DFT results

HSE06 hybrid DFT predicts that monoclinic Sn2P2Se6 [P21/c] has a calculated band gap of 1.95 eV. Measurements on it find a band gap of 1.73 eV (single crystal).

r2SCAN0 gives chalcopyrite SnCdAs2 [I-42d] a calculated band gap of 1.09 eV. When it is measured, the band gap is 0.26 eV (chalcopyrite).

HSE06+D3 gives GdAlO3 perovskite [Pnma] a calculated band gap of 6.87 eV. As measured, it has an optical gap of 7.08 eV (host exciton energy).

vdW-DF2 predicts that cubic TiBr4 [Pa-3] has a calculated band gap of 2.45 eV.

HISS predicts that orthorhombic HgBaSe2 [Pmc21] (after r2SCAN+rVV10 structural relaxation) has a calculated band gap of 1.83 eV. Experimentally, it has a band gap of 1.56 eV (optical diffuse reflectance spectroscopy).

r2SCAN0 gives tetragonal Sn3NaK3Se8 [P4/nbm] (after r2SCAN+rVV10 structural relaxation) a calculated band gap of 3.29 eV. In the lab, Sn3NaK3Se8 (tetragonal) shows a band gap of 2.2 eV.

G0W0@r2SCAN gives orthorhombic Ni3B2O6 [Pnnm] (geometry optimized at the r²SCAN+U level) (remark: by VASP) a calculated band gap of 4.79 eV.

BEEF-vdW predicts that ferberite (FeWO4) [P2/c] has a calculated band gap of 0.10 eV.

HSE06 hybrid DFT gives CsYZnSe3 [Cmcm] (on the r2SCAN+rVV10 structure) a calculated band gap of 3.06 eV. In the lab, CsYZnSe3 (Cmcm) shows an optical gap of 2.41 eV (orthorhombic, (010) face).

HSEsol gives monoclinic Mo3K2O10 [C2/c] a calculated band gap of 4.99 eV.

r2SCAN meta-GGA predicts that karrooite (Ti2MgO5) has a calculated band gap of 3.26 eV. Experimentally, it has a band gap of 3.6 eV (298 K).

DD-r2SCANH with spin-orbit coupling predicts that 3R-InAgO2 (structure relaxed at the r²SCAN level) has a calculated band gap of 2.20 eV. Experimentally, it has a band gap of 1.9 eV (α, delafossite).